Simulation summary

Calculations on Ga4 Ir4 Sr3 (I-43m, no. 217) with r²SCAN yield a volume of 21 Å³/atom.
Calculations on Pd1 Sr1 Tl2 (Cmcm, no. 63) with r²SCAN yield a volume of 26 Å³/atom. In the lab, it shows a volume of 25.20 Å³/atom (273 K, diffraction).
With r2SCAN+rVV10, we obtain for As1 C2 Hf3 (P63/mmc, no. 194) a volume of 15 Å³/atom.
Calculations on Mg3 Zr5 (Pmm2, no. 25) with r²SCAN yield a volume of 23 Å³/atom.
Calculations on Lu2 S2 Se1 (Immm, no. 71) with HSE06+D3 yield a volume of 25 Å³/atom.
Calculations on Ga2 Mo1 O6 (P42/mnm, no. 136) with HSE06 yield a volume of 10 Å³/atom.
With HSE06, we obtain for LuO(OH) (P21/m) a volume of 10 Å³/atom.
With r²SCAN, we obtain for Mg3 Ni1 O4 (Pm-3m, no. 221) a volume of 9 Å³/atom.
With r²SCAN, we obtain for TmY15O24 (C2) a volume of 15 Å³/atom.
Calculations on Ca7Pb3N2 (Cmmm) with r²SCAN yield a volume of 24 Å³/atom.
Calculations on Ge3 Pu1 (Pm-3m, no. 221) with r²SCAN yield a volume of 19 Å³/atom.
Calculations on Ba3P2S8 (barium orthothiophosphate) (P-3m1, no. 164) with HSE06 yield a volume of 26 Å³/atom.
With r2SCAN+rVV10, we obtain for MgSnSb2 (I41/amd) a volume of 27 Å³/atom.
Calculations on Au1 Ga3 V12 (Pmmm, no. 47) with r²SCAN yield a volume of 14 Å³/atom.
Calculations on In1 La3 Te6 (P21/m, no. 11) with r2SCAN+rVV10 yield a volume of 34 Å³/atom.
With r²SCAN, we obtain for Ge1 S4 Zn2 (I-4, no. 82) a volume of 21 Å³/atom.